Calculated properties

ordered Si0.5Sn0.5 (#187), at 2 GPa | r2SCAN meta-GGA | lattice parameter a 4.190 Å | lattice parameter c 6.928 Å | density ρ 4.628 g/cm^3 | ⟨d_NN⟩ 2.463 Å | smallest first-neighbour distance of tin 2.576 Å | longest Sn–neighbour distance in the first coordination sphere 2.806 Å
InGa2BAs3P (#8) | r2SCAN meta-GGA | formation energy -0.2 eV per atom
LiCaAs (#194), with the lattice vectors of LiSrAs | QSGW | calculated lowest direct bandgap 2.243 eV
FeAl (#74), at 4 GPa | HSE06 hybrid DFT | calculated VBM–CBM gap 0.0 eV [experiment: FeAl (Pm-3m) at ambient pressure: band gap 0 eV (metallic, no gap)]
Nb (Im-3m), +2% biaxial strain in the (001) plane, other dimensions held | SG4 | ρλ figure of merit for basal-plane transport 4.020 10⁻¹⁶ Ω m² | ρλ along the c-axis 3.904 10⁻¹⁶ Ω m² | E_strained − E_unstrained 15.14 meV per atom | half-trace of the in-plane stress tensor (compression negative) 7.274 GPa
MoP2 (#227) | BLYP | density of states within about 0.2 eV of the Fermi energy 0.771 states/eV per atom
Mn2AlGe (#107) | DFT-LDA (remark: without LO-TO splitting) | highest optical phonon frequency at Γ 443 cm^-1
MgCdZn2O4 (R3m) | DFT (PBEsol) | average electron effective mass 0.14 m_0